Simulation summary

AM05 run on ScTiCu4GeAl (P4/mmm, no. 123) finished: DOS near E_F (about ±0.2 eV) = 0.355 states/eV per atom
DFT-r2SCAN run on Mg3Zn3SiO8 (C2/m, no. 12) finished: low-frequency dielectric constant = 11.5
DFT-HSE06 run on SrTiN2 (P4/nmm, no. 129) finished: calculated direct band gap = 1.920 eV [expt.: band gap = 1.63 eV (polycrystal, optical absorption edge)]
DFT (LDA) run on gallium(III) antimonide (R-3m, no. 166) finished: DOS near E_F (about ±0.2 eV) = 0.045 states/eV per atom, energy relative to zinc blende = 81.60 meV atom⁻¹
DFT (LDA) run on Nb3RuMo4 (P4/mmm, no. 123) finished: cell volume per atom = 15.6 Å3/atom
DFT-r2SCAN run on Cs2MgC2O6 (R-3m, no. 166) (remark: doubtful: it relaxed to a cell whose proportions differ from the given one's by over 8%) finished: ΔE_f = -2.02 eV/atom
r²SCAN+D3(BJ)-ATM run on Li4TiSnO6 (C2/m) finished: average electronic part of the relative permittivity = 3.930, long-wavelength index of refraction (isotropic average) = 1.982
PBEsol+D3(BJ) run on CdZnSnSe4 (I-4, no. 82), biaxial ε_∥ = -1%, (001) plane finished: cell volume per atom = 24.9 Å3/atom